SbP2O7 (P21/c): theory against experiment

### Volume
| source | value | notes |
|---|---|---|
| expt. | 13.17 Å³/atom | diffraction |
| r²SCAN | 13.31 Å³/atom | calculated |